Calculated properties

PET-OMat-S (machine-learned potential) run on Y10In3Te3 (P-62m), neutral In-on-Te antisite, 32-atom cell, from the pure elements finished: formation energy = 1.4 eV
HSE06 run on Ca2CdO3 (Immm), (001) slab, 10.0 Å film finished: calculated smallest direct gap = 2.579 eV
HSE06 run on Pb3SnSe2Te2 (P4mm), neutral Te vacancy (next to 6 Pb), 32-atom cell, from the pure elements (remark: doubtful: it includes the strain energy of another functional's geometry) finished: formation energy = 1.9 eV
LDA run on Y2Sb, film with its surfaces parallel to the (001) planes, about 8 Å thick, with Lu for the outermost Y finished: density of states within about 0.2 eV of the Fermi level = 0.820 states/eV per atom
r2SCAN run on Fe2Si (P-62m), (10-10) surface, 5.6 Å film finished: mean distance to the nearest neighbour = 2.360 Å, distance between the film's outermost nuclei = 3.971 Å, shortest distance between two atoms = 2.278 Å
r2SCAN run on L12 Pt3Sn, (311) slab, 6.0 Å film finished: surface energy = 1.6 J/m²
r2SCAN+SOC run on Hf6Zn5CoN2 (Cm), close pair (remark: doubtful: the average over energy may be far from the value at the Fermi level itself, and can even change the other way) finished: density of states within about 0.4 eV of the Fermi level = 0.545 states/eV per atom
HSE06 run on A-site-ordered perovskite LaCr4Cu3O12 (remark: doubtful) finished: largest spin moment on one atom = 2.318 μB [experimental value: ordered moment 1.6 μB (for Cr, 5 K, neutron powder diffraction)]
PBEsol run on Ti2V6C4As3P (Cm) finished: volume = 12 Å³ per atom
SevenNet-l3i5 (machine-learned potential) run on Hf2Zr2C2SO (P2/m) finished: shear modulus (Hill average) = 72.56 GPa, Young's modulus (Hill average) = 193.4 GPa, highest zone-centre vibration of the computed cell = 610.5 cm⁻¹, energy of mixing from Zr4C2SO and Hf4C2SO in the R-3m structure = 2.585 meV/atom, Poisson's ratio (Hill average) = 0.333, longitudinal speed of sound in a polycrystal = 5.653 km/s
r2SCAN+D3(BJ) run on AgGaP2S6 (C2), 2D sheet, 2 layers finished: ionization potential = 6.0 eV
PET-OMat-S (machine-learned potential) run on delta-Al3Ni2 (P-3m1), Fe atom occupying an Al lattice site (11-fold site), 1 in 18 finished: substitution energy = 1.8 eV